First-principles data

B2 RuGa [Pm-3m] / rVV10 / average volume per atom: 14.1 Å³ per atom; vs measured: volume 13.64 Å³/atom (diffraction)
NiCu7 [Cmmm] / GFN1-xTB (tight binding) / average volume per atom: 13.6 Å³ per atom
In2NAs [P3m1], +1% isotropic strain within the (0001) plane / PBEsol / average volume per atom: 21.6 Å³ per atom
GaN [P-6m2] / rev-vdW-DF2 / average volume per atom: 13.6 Å³ per atom; vs measured: GaN (P63mc): volume 11.52 Å³/atom (diffraction)
GeSi3 [P3m1], +3% isotropic strain within the (0001) plane / CHGNet 0.3.0 (machine-learned potential) / average volume per atom: 22.0 Å³ per atom
Pb3SiGe4 [P-43m] / PET-MAD-S 1.6 (machine-learned potential) / average volume per atom: 29.2 Å³ per atom
Y2Ti2O5S2 [I4/mmm] / r2SCAN / average volume per atom: 14.9 Å³ per atom
AgBiSe2 [P4/mmm] / revPBE+D3(BJ) / average volume per atom: 24.0 Å³ per atom; vs measured: AgBiSe2 (R-3m): volume 24.77 Å³/atom (diffraction)